Benchmark for Cd(NO3)(OH)·H2O (Pbca)

Volume. Calculations give 10.5 Å³/atom with HSE06+D3 and 10.05 Å³/atom with r²SCAN+rVV10. Experiment gives 10.44 Å³/atom (diffraction).